We ran r²SCAN+D3(BJ) on monoclinic Br3NbO in C2/m (fixed PaOBr3 cell) and found that its m_h* (harmonic average over directions) is 3.855 m_0.
When rhombohedral CdMg4Se5 in R3m is calculated with PBE+D3(BJ), the calculated E_g is 1.8 eV.
When orthorhombic Fe2MnNi6Pt3 in Pmm2 (+3.6% biaxial (100) strain at constant perpendicular cell length) is calculated with LAK, the magnetization M is 1.4 Bohr magnetons per atom.
We ran vdW-DF on monoclinic Co2GeNi2Si3 in Pm (-0.5% equibiaxial strain in (001)) and found that its atomic volume is 13 Å3/atom.
When tetragonal AlAs2Ga2P in I-4m2 (-1.2% equibiaxial strain in (100)) is calculated with GGA-PBEsol, the electron effective mass is 0.36 m_0.
We ran Stillinger-Weber (force field) on Hg2ZnTe3 in Imm2 and found that its atomic volume is 32 Å3/atom.
When trigonal H3ISr2 in P-3m1 (uniaxial strain ∥ [1-100]: +1%) is calculated with PET-OMat-S (machine-learned potential), the energy relative to the unstrained structure is 0.107 meV/atom and the axial stress under uniaxial loading (tensile positive) is 0.201 GPa.
When cubic HgP4Pb3V in P-43m is calculated with GGA-PBE (remark: doubtful), the density of electronic states g(E) within roughly 0.2 eV on either side of the Fermi level is 0.459 states/eV per atom.
When Pt3PdSi4 in Pm is calculated with GGA-PBEsol, the atomic volume is 15 Å3/atom.
We ran GGA-PBEsol on La3FeAl2O9 in P4/mmm (remark: doubtful: it includes the strain energy of another functional's geometry) and found that its E_form is -3.1 eV/atom.
When an ultrathin sheet of Sc2SeTe2 is calculated with GGA-PBE, the calculated direct gap E_g,dir is 1.129 eV.
We ran GGA-PBE on rhombohedral Ge3Si7 in R3m and found that its a-axis lattice constant is 3.920 angstrom, its c is 47.99 angstrom, its mass per unit volume is 3.232 g cm⁻³, its mean nearest-neighbour distance is 2.387 angstrom, its shortest Si–neighbor distance in the first coordination shell is 2.364 angstrom and its longest Si–X distance (X = first-shell neighbor) is 2.428 angstrom.
When Pb2HfNbO6 in I4mm is calculated with MACE-MPA-0 (machine-learned potential), the bulk elastic modulus is 111 GPa.
We ran DFT-LDA on NbMoCo4 in F-43m and found that its density of electronic states g(E) within roughly 0.2 eV on either side of the Fermi level is 1.793 states/eV per atom.
When orthorhombic AlAsIn2P2 in Imm2 is calculated with GGA-PBEsol (remark: doubtful), the ε_∞ (isotropic average) is 10.89 and the mean long-wavelength refractive index is 3.300.
We ran GGA-PBEsol on monoclinic Ba2LaO6Ta in C2/m (-1% equibiaxial strain in (001)) and found that its a-axis lattice constant is 10.38 angstrom, its lattice parameter b is 6.002 angstrom, its c is 6.167 angstrom, its mass per unit volume is 7.243 g cm⁻³, its mean nearest-neighbour distance is 2.178 angstrom and its shortest Ta–neighbor distance in the first coordination shell is 1.999 angstrom.
We ran SevenNet-0+D3(BJ) (machine-learned potential) on monoclinic HfS4Zr in P2/m (+2% equibiaxial strain in (100)) and found that its energy relative to the unstrained structure is 8.273 meV/atom and its average in-plane stress (tensile positive) is 3.010 GPa.
When rhombohedral Sc in R-3m is calculated with PET-MAD-S 1.6 (machine-learned potential), the atomic volume is 25 Å3/atom. In experiments on Sc (P63/mmc), the volume is 24.81 Å³/atom (diffraction).
When ilmenite CdO3Ti in R-3 is calculated with GGA-PBE, the a-axis lattice constant is 5.303 angstrom, the c is 15.10 angstrom, the mass per unit volume is 5.643 g cm⁻³ and the mean nearest-neighbour distance is 1.966 angstrom. In experiments on CdO3Ti (R-3), a = 5.234, c = 14.822 Å (ilmenite, powder) and the density is 5.8 g/cm³ (ilmenite).
When trigonal AlBN2 in P3m1 (-3.6% equibiaxial strain in (0001)) is calculated with GGA-PBEsol, the out-of-plane strain ε_⊥ for the (0001) orientation is 1.244 %.
We ran PBE0@PBE on rhombohedral BiLiO3 in R-3c and found that its calculated direct gap E_g,dir is 2.148 eV. Experiment gives BiLiO3 (Pccn) an optical gap of 1.8 eV (diffuse reflectance).
When monoclinic GeO8Zr3 in P2/m is calculated with DFT-LDA, the calculated E_g is 1.9 eV.
When monoclinic AlAs5Ga6P2 in Cm (uniaxial strain ∥ [100]: -1%) is calculated with SevenNet-l3i5 (machine-learned potential), the atomic volume is 23 Å3/atom.
We ran DFT-LDA on monoclinic Mo4STe7 in Cm and found that its m_h* (harmonic average over directions) is 3.009 m_0.